Within PBEsol, TaNbWMo (space group F-43m) (+1.5% axial strain in the [001] direction) is found to have a volume of 16.5 Å3/atom.

As measured, KNi2S2 (I4/mmm) has a volume of 18.44 Å³/atom (diffraction). KNi2S2 (space group I4/mmm) was studied in PET-OMat-S (machine-learned potential), where its volume equals 18.1 Å3/atom.

Y2PdZnO6 (space group R-3) was studied in r2SCAN, where its volume equals 11.7 Å3/atom.

Within PBEsol, TiNi3Si2 (space group P-6m2) is found to have a volume of 11.9 Å3/atom.

Experimentally, Nb2O5 (I4/mmm) has a volume of 14.29 Å³/atom (diffraction). Within CHGNet 0.3.0 (machine-learned potential), M-Nb2O5 is found to have a volume of 14.9 Å3/atom.

ZrVPt2Se8 (space group P2/m) was studied in r2SCAN+rVV10, where its volume equals 22.4 Å3/atom.

Within PBEsol, Hf5N4 (space group I4/m) is found to have a volume of 12.6 Å3/atom.

NbCuAl (space group Imma) was studied in MACE-MPA-0 (machine-learned potential), where its volume equals 14.7 Å3/atom.

Within PBEsol, CaHgPH (space group P63mc) is found to have a volume of 18.4 Å3/atom.

Within r2SCAN, KBiHf2O6 (space group Amm2) is found to have a volume of 14.0 Å3/atom.

Hf2TlC (space group P63/mmc) (-1.5% axial strain in the [0001] direction) was studied in PET-OMAD-S (machine-learned potential), where its volume equals 17.3 Å3/atom.

In experiments on SO2 (Aea2), the volume is 18.45 Å³/atom (143 K, diffraction). SO2 (space group Aea2) was studied in HSE06+D3, where its volume equals 19.0 Å3/atom.

Sn2SiGe2 (space group Cm) was studied in r2SCAN, where its volume equals 26.7 Å3/atom.

Within LDA, Li6PO5I (space group F-43m) is found to have a volume of 10.8 Å3/atom.

Within revTPSS, Sr2HgGe (space group Pm-3m) is found to have a volume of 29.4 Å3/atom.

Within PBEsol, Ag2CdZn3Ga2S8 (space group P1) (at 4 GPa) is found to have a volume of 19.7 Å3/atom.

Within HSE06, PbHfSiO5 (space group C2/c) is found to have a volume of 13.6 Å3/atom.

Within PBEsol, VFeRhPt (space group Pmmm) (at 3 GPa) (remark: doubtful) is found to have a volume of 13.0 Å3/atom.

Pd8AuGe2 (space group C2/m) was studied in MACE-MPA-0 (machine-learned potential), where its volume equals 15.7 Å3/atom.

Within r2SCAN, SrGa2 (space group P6/mmm) is found to have a volume of 25.7 Å3/atom.

Mg2LaTaO6 (space group R-3) (at 10 GPa) was studied in PET-MAD-S 1.6 (machine-learned potential), where its volume equals 12.1 Å3/atom.

Ag2CdSiTe4 (space group I-42m) was studied in PBEsol (remark: doubtful: it relaxed to a cell whose proportions differ from the given one's by over 8%), where its volume equals 30.6 Å3/atom.

Within r2SCAN+rVV10, NiSb2Se6 (space group C2/m) is found to have a volume of 23.7 Å3/atom.

When C22H8S6 (P-1) is measured, the volume is 12.17 Å³/atom (298 K, diffraction). Within rVV10, C22H8S6 (space group P-1) is found to have a volume of 12.0 Å3/atom.

TiNbCo2Cu (space group Ama2) was studied in r2SCAN, where its volume equals 13.4 Å3/atom.

Ni3Pd3Sn2 (space group P21/m) was studied in r2SCAN, where its volume equals 14.5 Å3/atom.

Within PBEsol, Nb5W4Mo (space group P4/mmm) is found to have a volume of 16.5 Å3/atom.

Within rev-vdW-DF2, SnIrSSe3 (space group Pm) is found to have a volume of 22.2 Å3/atom.

Experimentally, TaS2 (Fmm2) has a volume of 35.06 Å³/atom (diffraction). 3R-TaS2 was studied in rev-vdW-DF2, where its volume equals 19.3 Å3/atom.

Within PBEsol, Ag2ZnGeSe3Te (space group Amm2) is found to have a volume of 25.5 Å3/atom.

Within WC, Pt2CuZn (space group I4/mmm) is found to have a volume of 13.6 Å3/atom.

LaAuCuGa2 (space group P4/nmm) was studied in r2SCAN, where its volume equals 19.4 Å3/atom.